{"formula": "La3MnAlS7", "sg": "P6_3, #173", "case": "spins alternating (0001) planes", "xc": "GW (G₀W₀@r2SCAN)", "theoretical band gap [eV]": 3.3}
{"formula": "Ni4Cu5Sn3", "sg": "P3m1", "case": "on the lattice of Ni4Cu5Al3", "xc": "r²SCAN", "average DOS within approximately ±0.4 eV of the Fermi level [states/eV per atom]": 0.369}
{"formula": "KB6", "sg": "Pm-3m, #221", "xc": "N12", "average DOS within approximately ±0.2 eV of the Fermi level [states/eV per atom]": 0.194, "shear modulus (VRH average) [GPa]": 106.8, "isotropic Young's modulus in the Voigt–Reuss–Hill (VRH) scheme [GPa]": 251.0, "second-order elastic constant C11 [GPa]": 356.9, "second-order elastic constant C12 [GPa]": 14.76, "second-order elastic constant C44 [GPa]": 77.13}
{"formula": "scheelite-type YVO4", "sg": "I4_1/a, #88", "case": "-3% uniaxial strain along [001]", "expt.": "YVO4 (I41/amd): optical gap = 3.78 eV (at an unstated temperature, by optical absorption, on a single crystal)", "xc": "WC", "theoretical band gap [eV]": 2.9}
{"formula": "AgCo", "sg": "P4/mmm, #123", "xc": "GGA-PBEsol", "reflectivity at 589 nm [%]": 62.12, "refractive index n (λ = 589 nm)": 1.818, "optical extinction coefficient at a wavelength of 589 nm": 3.355, "refractive index n (λ = 193 nm)": 1.184, "optical extinction coefficient at a wavelength of 193 nm": 1.537}
{"formula": "HfNi6Ge6", "sg": "P6/mmm", "case": "+1.5% biaxial strain in the (0001) plane", "xc": "r2SCAN+SOC", "mean atomic volume [Å3/atom]": 14}
{"formula": "CuNbO3", "sg": "P2_1/c, #14", "case": "-1% biaxial strain in the (001) plane", "xc": "GW (G₀W₀@r2SCAN)", "energy at which optical absorption first reaches 10 per micrometre [eV]": 1.874, "reflectivity at 589 nm [%]": 33.23, "refractive index n (λ = 589 nm)": 3.534, "optical extinction coefficient at a wavelength of 589 nm": 0.784, "refractive index n (λ = 193 nm)": 2.386, "optical extinction coefficient at a wavelength of 193 nm": 1.422}
{"formula": "AuSi4Sb2", "sg": "C2/m, #12", "xc": "r²SCAN", "theoretical band gap [eV]": 0.0}
{"formula": "BaAu2SiSe4", "sg": "I222", "xc": "LAK", "mean atomic volume [Å3/atom]": 30}
{"formula": "In5PSb4", "sg": "Cmmm", "case": "at 3 GPa", "xc": "r²SCAN", "length of lattice vector a [Å]": 5.572, "b [Å]": 23.22, "cell parameter along the c axis [Å]": 3.981, "ρ_calc [g/cm3]": 7.042, "average distance from each atom to its closest neighbor [Å]": 2.944, "min. Sb–1NN distance [Å]": 3.005}
{"formula": "Co2Cu", "sg": "I4/mcm, #140", "xc": "MS-PBEl", "theoretical band gap [eV]": 0.0}
{"formula": "Mo5Co", "sg": "C2/m, #12", "xc": "r²SCAN", "enthalpy of formation [eV atom⁻¹]": 0.3}
{"formula": "MoO3", "sg": "Cmcm", "case": "-2% uniaxial strain along [100]", "expt.": "MoO3 (orthorhombic alpha-MoO3, Pnma): smallest direct gap = 3.2 eV (nanostructure, diffuse reflectance spectroscopy)", "xc": "HSE", "theoretical minimum direct band gap [eV]": 1.978}
{"formula": "K3MnSi2O7", "sg": "P-1, #2", "xc": "r²SCAN", "magnetic moment per atom [Bohr magnetons per atom]": 0.3}
{"formula": "Ba2UCoS6", "sg": "Fm-3m", "xc": "SevenNet-l3i5 (machine-learned potential)", "longitudinal wave velocity of the polycrystalline aggregate [km/s]": 4.278, "speed of sound (shear waves, polycrystal) [km/s]": 2.262, "Debye temperature from elastic constants [K]": 263.6}
{"formula": "L12 FePd3", "case": "at 5 GPa", "xc": "r²SCAN", "remark": "doubtful", "⟨v_F⟩ [10⁵ m/s]": 3.790}